1. Fe4CoSi (iron cobalt silicide) (P4/mmm, no. 123): r2SCAN meta-GGA shear elastic modulus 102 GPa, E-modulus 261 GPa
2. MnV4O12 (manganese vanadium oxide) (C2, no. 5): Boltzmann equation in the hybrid HSE06 coherence fraction κC/κL at 300 K (HSE06, BTE) 22.01 %, average fractional linewidth Γ/ω at T = 300 K from the HSE06 phonon BTE 2.97 %
3. Ga2Si2O7 (C2/m): HSE06, of the electrons alone, at long wavelengths birefringence 0.061, n 1.766
4. Al2SiTe (I-42d): r2SCAN meta-GGA net magnetization 0.0 Bohr magnetons per atom
5. NaNdBr4 (P-1): r²SCAN+rVV10 shear elastic modulus 11 GPa, E-modulus 27 GPa
6. Sc4Bi3Se (scandium bismuth selenide) (R-3m, no. 166), (01-15) face: r2SCAN meta-GGA E_vac − EF 3.9 eV
7. rhombohedral antimony selenide: HSE06 hybrid DFT computed band gap 0.3 eV; vs observed: Sb2Se3 (orthorhombic, (Sb2Se3)n ribbons along c, Pnma): band gap 1.29 eV (single crystal, 300 K, optical absorption)
8. LiY3Te4 (lithium yttrium telluride) (I4/mmm, no. 139): r²SCAN+rVV10, harmonic lowest optical phonon frequency ω_opt(Γ) in r2SCAN (< 0 if imaginary) 50 cm⁻¹, r2SCAN frequency of the highest-lying Γ phonon before the LO-TO correction 203 cm⁻¹, lowest phonon frequency at cell-doubling wave vectors from r2SCAN (negative values denote imaginary modes) 40 cm⁻¹, r2SCAN most negative phonon frequency (0 if no imaginary modes) 0 cm⁻¹, phonon cutoff frequency from r2SCAN 208 cm⁻¹, r2SCAN phonon frequency averaged over all modes 119 cm⁻¹